When CuAu-ordered silver indium sulfide is calculated with LDA (remark: without LO-TO splitting), the highest phonon wavenumber at q = 0 (without LO–TO splitting) is 299 cm^-1.
When ReIn (space group No. 191) (in the MnIn lattice) is calculated with HSE06 (remark: without LO-TO splitting), the highest phonon wavenumber at q = 0 (without LO–TO splitting) is 185 cm^-1.
We ran PET-MAD-S 1.6 (machine-learned potential) on KHCl2 (space group R-3m) (remark: without LO-TO splitting) and found that its highest phonon wavenumber at q = 0 (without LO–TO splitting) is 858 cm^-1.
When VCuNi (space group No. 187) (in the VPtNi lattice) is calculated with PBEsol (remark: without LO-TO splitting), the highest phonon wavenumber at q = 0 (without LO–TO splitting) is 254 cm^-1.
We ran PBEsol on Zn4SSeTe2 (space group Cm) (+3% uniaxial strain along [010]) (remark: without LO-TO splitting) and found that its highest phonon wavenumber at q = 0 (without LO–TO splitting) is 297 cm^-1.
We ran PBEsol on CaCd$_2$PdPt (space group No. 63) (remark: without LO-TO splitting) and found that its highest phonon wavenumber at q = 0 (without LO–TO splitting) is 213 cm^-1.
When YAsTe (space group No. 129) is calculated with MACE-MPA-0 (machine-learned potential) (remark: without LO-TO splitting), the highest phonon wavenumber at q = 0 (without LO–TO splitting) is 153 cm^-1.
We ran EAM (force field) on Ni7Al (space group I4/mmm) (+1.5% biaxial strain in the (100) plane) (remark: without LO-TO splitting) and found that its highest phonon wavenumber at q = 0 (without LO–TO splitting) is 366 cm^-1.
When Ti$_3$Si$_4$C$_7$ (space group No. 160) (+2% biaxial (10$\bar{1}$0) strain at constant perpendicular cell length) is calculated with r2SCAN (remark: without LO-TO splitting), the highest phonon wavenumber at q = 0 (without LO–TO splitting) is 826 cm^-1.
When AgAl$_4$ (space group No. 166) (+1% [11$\bar{2}$0] uniaxial strain) is calculated with EAM (force field) (remark: without LO-TO splitting), the highest phonon wavenumber at q = 0 (without LO–TO splitting) is 289 cm^-1.
When Sc$_2$Au$_2$C (space group No. 166) is calculated with PBEsol (remark: without LO-TO splitting), the highest phonon wavenumber at q = 0 (without LO–TO splitting) is 515 cm^-1.
When Ge$_3$Si$_2$ (space group No. 166) (+4.5% biaxial (0001) strain at constant perpendicular cell length) is calculated with GFN1-xTB (tight binding) (remark: without LO-TO splitting), the highest phonon wavenumber at q = 0 (without LO–TO splitting) is 317 cm^-1.
We ran SevenNet-l3i5 (machine-learned potential) on Al$_2$GeS (space group No. 122) (-1% (110) biaxial strain) (remark: without LO-TO splitting) and found that its highest phonon wavenumber at q = 0 (without LO–TO splitting) is 324 cm^-1.
When HfZrV2Ge2 (space group I4mm) is calculated with MACE-MPA-0 (machine-learned potential) (remark: without LO-TO splitting), the highest phonon wavenumber at q = 0 (without LO–TO splitting) is 278 cm^-1.
When Ge$_2$Si$_2$C (space group No. 160) is calculated with PBEsol (remark: without LO-TO splitting), the highest phonon wavenumber at q = 0 (without LO–TO splitting) is 755 cm^-1.
When BaAgSeF (space group No. 129) (uniaxial ε_[100] = +3%, ε$_⊥$ = 0) is calculated with r2SCAN (remark: without LO-TO splitting), the highest phonon wavenumber at q = 0 (without LO–TO splitting) is 257 cm^-1.
When SrZnInGe$_2$ (space group No. 44) is calculated with PBEsol (remark: without LO-TO splitting), the highest phonon wavenumber at q = 0 (without LO–TO splitting) is 221 cm^-1.
When GdBr2I (space group Cmcm) is calculated with PBEsol (remark: without LO-TO splitting), the highest phonon wavenumber at q = 0 (without LO–TO splitting) is 166 cm^-1.
When Rb$_2$AuI (space group No. 63) is calculated with PBEsol (remark: without LO-TO splitting), the highest phonon wavenumber at q = 0 (without LO–TO splitting) is 101 cm^-1.
When BeZn$_2$Se$_3$ (space group No. 156) (1 GPa) is calculated with PBEsol (remark: without LO-TO splitting), the highest phonon wavenumber at q = 0 (without LO–TO splitting) is 526 cm^-1. Measurements on BeZn2Se3 (alloy, F-43m) at ambient pressure find a highest zone-centre phonon of 466 cm⁻¹ (Raman backscattering).
When NiCoO$_2$ (space group No. 166) (+3.6% (0001) biaxial strain) is calculated with MACE-MPA-0 (machine-learned potential) (remark: without LO-TO splitting), the highest phonon wavenumber at q = 0 (without LO–TO splitting) is 598 cm^-1.
We ran MACE-MPA-0 (machine-learned potential) on Ti$_2$TaGe$_3$ (space group No. 10) (remark: without LO-TO splitting) and found that its highest phonon wavenumber at q = 0 (without LO–TO splitting) is 244 cm^-1.
When CaAg$_2$Ge$_2$ (space group No. 139) (+2% [110] uniaxial strain) is calculated with WC (remark: without LO-TO splitting), the highest phonon wavenumber at q = 0 (without LO–TO splitting) is 267 cm^-1.
When Ag4Cl3Br (space group I-42m) is calculated with PBEsol (remark: without LO-TO splitting), the highest phonon wavenumber at q = 0 (without LO–TO splitting) is 202 cm^-1.
We ran r2SCAN on IrNiSn4 (space group R-3m) (remark: without LO-TO splitting) and found that its highest phonon wavenumber at q = 0 (without LO–TO splitting) is 182 cm^-1.
We ran optPBE-vdW on Sn$_3$Pb$_2$Si$_3$ (space group No. 156) (remark: without LO-TO splitting) and found that its highest phonon wavenumber at q = 0 (without LO–TO splitting) is 299 cm^-1.
When NaLuP$_2$O$_6$ (space group No. 146) is calculated with r2SCAN (remark: without LO-TO splitting), the highest phonon wavenumber at q = 0 (without LO–TO splitting) is 1265 cm^-1.
We ran r2SCAN+D3(BJ)-ATM on Fr$_2$LuAgBr$_6$ (space group No. 225) (-0.75% [110] uniaxial strain) (remark: without LO-TO splitting) and found that its highest phonon wavenumber at q = 0 (without LO–TO splitting) is 189 cm^-1.
We ran r2SCAN on HfPdSi (space group No. 12) (remark: without LO-TO splitting) and found that its highest phonon wavenumber at q = 0 (without LO–TO splitting) is 469 cm^-1.
We ran r2SCAN on HfFe$_5$ (space group No. 216) (+2.4% [110] uniaxial strain) (remark: without LO-TO splitting) and found that its highest phonon wavenumber at q = 0 (without LO–TO splitting) is 402 cm^-1.
We ran r2SCAN on stannite silver zinc tin sulfide (+1.5% biaxial (001) strain at constant perpendicular cell length) (remark: without LO-TO splitting) and found that its highest phonon wavenumber at q = 0 (without LO–TO splitting) is 324 cm^-1.
We ran PET-OMat-S (machine-learned potential) on AgAlTe$_2$ (silver aluminum telluride) (space group No. 31) (-1.6% (100) biaxial strain) (remark: without LO-TO splitting) and found that its highest phonon wavenumber at q = 0 (without LO–TO splitting) is 340 cm^-1.